Calculated properties

Cd3Zn2TeSe4 in Imm2
functional: r2SCAN and r2SCAN+rVV10
static k value: 10.2

Cs2UCl6 in P-3m1, No. 164
functional: r2SCAN+U and HSE06
static k value: 6.9

SrAl2Se2S2 in Cccm, No. 66
functional: r2SCAN and r2SCAN+rVV10
static k value: 8.3

Sr3AsP in P21/c, No. 14
functional: r2SCAN and r2SCAN+rVV10
static k value: 15.8

La3CuGeSe7 in P63
functional: r2SCAN and r2SCAN+rVV10
static k value: 15.5

Y3CuSnS7 in P63
functional: r2SCAN
static k value: 15.4

SiSeS in Cmmm
functional: r2SCAN and r2SCAN+rVV10
static k value: 5.8

Sb2S3 in C2/m, No. 12
functional: r2SCAN and r2SCAN+rVV10
static k value: 38.7
measured: Sb2S3 (stibnite, Pnma): static permittivity = 15 (in the basal plane, 298 K, at 1 kHz)

Mg3V2O8 in R-3m, No. 166
functional: r2SCAN
static k value: 8.7
measured: Mg3V2O8 (Cmce): static permittivity = 9.59 (polycrystal, microwave measurement at 13.69 GHz)

gamma-PdCl2 in P21/c
functional: r2SCAN and r2SCAN+rVV10
static k value: 6.3

KLi2As in Pmmn, No. 59
functional: r2SCAN
static k value: 10.4

SnGe3Se4 in Pm, No. 6
functional: r2SCAN and r2SCAN+rVV10
static k value: 22.7

Rb2CdP2O7 in P21/c, No. 14
functional: r2SCAN
static k value: 5.9

M'-fergusonite HoTaO4
functional: r2SCAN
static k value: 15.8

Nb2Co2InSb in I-42d
functional: r2SCAN
static k value: 35.2

EuBi2O4Cl in P4/mmm
functional: r2SCAN and HSE06
static k value: 24.3